DFT results

MgScCuZn(110) surface (F-43m, no. 216), 9.0-Å-thick slab
functional: LDA
work function: 3.92 eV

Li4SrBi2(11-20) surface (R-3m, no. 166), 4.8-Å-thick slab
functional: HSE06
electron affinity: 2.53 eV

Rb2AcOsO6 (Fm-3m, no. 225), Cl_O defect, 16.7% Cl doping
functional: r2SCAN
mean distance from the doped site to its nearest neighbour: 2.535 Å
change in volume per atom: 11.86 %

gillardite (H6Cu3NiO6Cl2), H_i (q = 0) defect, 36 atoms/cell
functional: PBEsol
largest shift of a host atom: 1.248 Å

Ca2LaZn2Ga2(11-20) surface (R-3m, no. 166), 11.1-Å-thick slab
functional: HSE06
remark: doubtful: the cells may differ in a second way, such as a distortion that only some of them made, so their differences needn't come from the stated change
density of states within about 0.2 eV of the Fermi level: 0.513 states/eV per atom

ε-FeSi (P213), Ti substituting for Fe, 6.25% Ti
functional: r2SCAN
net spin moment of the cell: 10.04 μB
largest spin moment on one atom: 1.653 μB

ordered Sc2Hf1.5Ti0.5Ir3 (Cm, no. 8)
functional: PBEsol
energy of formation: -0.87 eV per atom

K2ZnF4 (I4/mmm)
functional: HSE06
volume: 15.7 Å³ per atom
experiment: volume = 15.42 Å³/atom (diffraction)

FePd2Cu (P4/mmm)
functional: r2SCAN
energy of formation: -0.14 eV per atom

CaMg5Ga2(010) surface (Immm, no. 71), 12.6-Å-thick slab
functional: r2SCAN+SOC
remark: doubtful: it includes the strain energy of another functional's geometry
surface energy: 0.76 J/m²

CaAu4Ag2 (I4/mmm, no. 139)
functional: HSE06
remark: doubtful: it includes the strain energy of another functional's geometry
energy of formation: -0.33 eV per atom

murdochite-type Mg6MnO8, V_O (q = 0) defect (6-fold site), 30 atoms/cell
functional: DD-RSH-CAM
computed widest gap near the Fermi level: 3.022 eV
computed gap between filled and empty levels: 1.635 eV
net spin moment of the cell: 6 μB
largest spin moment on one atom: 3.019 μB